First-principles data

Q: What does r²SCAN give for Ti5B6 (Cmmm, no. 65)?
A: The bulk modulus is 226 GPa.

Task: estimate the r²SCAN result for Hg3K2Ge2Se8 (Aea2, no. 41).
Answer: density 5.38 g/cm³, energy above competing phases -20 meV/atom and cohesive energy 2.68 eV/atom
Measurements on Hg3K2Ge2Se8 (orthorhombic) find a density of 5.659 g/cm³ (from X-ray cell).

Q: What does r²SCAN give for Zn2AgNd (Pnma, no. 62)?
A: The volume is 19.9 Å³ per atom.

Task: estimate the HSE result for Sb2Se2S (R-3m, no. 166).
Answer: theoretical least direct gap 0.36 eV
Measurements on Sb2Se2S (alloy, Pnma) find a band gap of 1.25 eV (nanostructure, optical absorption).